rhombohedral Sc$_{2}$CoSnO$_{6}$ (No. 146), neutral oxygen vacancy (site 2 of 2), 40 atoms per supercell by hybrid DFT (HSE06) => computed largest spacing between adjacent energy levels near the Fermi level 2.818 eV, computed gap between the highest occupied and lowest unoccupied levels 2.818 eV, net spin magnetisation per cell 12 μB, maximum local spin moment 2.686 μB
delafossite copper(I) gallium oxide (No. 166), rhenium substituting for gallium, 25% Re-doped by AM05 (remark: doubtful: the moment doesn't fit the electron count, so bands are partly filled on this k-mesh) => computed largest spacing between adjacent energy levels near the Fermi level 0.200 eV, computed gap between the highest occupied and lowest unoccupied levels 0.000 eV [experimental value: undoped CuGaO2 (R-3m): band gap = 2.55 eV (powder, optical absorption)]
Ge3N4 (P31c), Nb substituting for Ge (site 2 of 2), 1 in 12 by DFT (PBEsol) => computed largest spacing between adjacent energy levels near the Fermi level 2.183 eV, computed gap between the highest occupied and lowest unoccupied levels 0.000 eV
monoclinic In$_{3}$GaSe$_{2}$S$_{2}$ (No. 8), neutral indium vacancy (next to 1 In, 2 S and 1 Se), 24 atoms per supercell by HSE06+D3(BJ) => computed largest spacing between adjacent energy levels near the Fermi level 1.075 eV, computed gap between the highest occupied and lowest unoccupied levels 0.000 eV
triclinic In$_{7}$P$_{5}$As$_{2}$ (No. 1), neutral indium vacancy (site 5 of 7), 28 atoms per supercell by r²SCAN+SOC => computed largest spacing between adjacent energy levels near the Fermi level 0.683 eV, computed gap between the highest occupied and lowest unoccupied levels 0.000 eV
orthorhombic Al$_{2}$O$_{3}$ (aluminium oxide) (No. 60), molybdenum substituting for aluminum, 12.5% Mo-doped by GW (G0W0 from r²SCAN) => computed largest spacing between adjacent energy levels near the Fermi level 4.282 eV, computed gap between the highest occupied and lowest unoccupied levels 4.282 eV [experimental value: undoped Al2O3 (phase not stated): band gap = 8.8 eV]
monoclinic CaCr$_{2}$O$_{6}$ (No. 12), yttrium substituting for calcium, 1 out of 4 by mTASK => computed largest spacing between adjacent energy levels near the Fermi level 0.301 eV, computed gap between the highest occupied and lowest unoccupied levels 0.000 eV
beta-gallium monoselenide (No. 194), gold substituting for gallium, 1 out of 16 by HSE06+D3(BJ) => computed largest spacing between adjacent energy levels near the Fermi level 0.646 eV [experimental value: undoped GaSe (P63/mmc): band gap = 1.94 eV (photoconductivity onset)]
InSiTe$_{3}$, 2D sheet by HISS => computed largest spacing between adjacent energy levels near the Fermi level 1.705 eV, computed gap between the highest occupied and lowest unoccupied levels 1.705 eV
AsS2 (P21) by HISS+SOC => computed largest spacing between adjacent energy levels near the Fermi level 2.611 eV, computed gap between the highest occupied and lowest unoccupied levels 2.611 eV
triclinic Al$_{16}$P$_{10}$SiAs$_{5}$ (No. 1), middle dopant pair by hybrid DFT (HSE06) => computed largest spacing between adjacent energy levels near the Fermi level 1.879 eV, computed gap between the highest occupied and lowest unoccupied levels 0.000 eV
stannite Cu$_{2}$HgSiTe$_{4}$ (No. 121), cadmium substituting for mercury, 1 out of 5 by B1WC => computed largest spacing between adjacent energy levels near the Fermi level 1.142 eV, computed gap between the highest occupied and lowest unoccupied levels 1.142 eV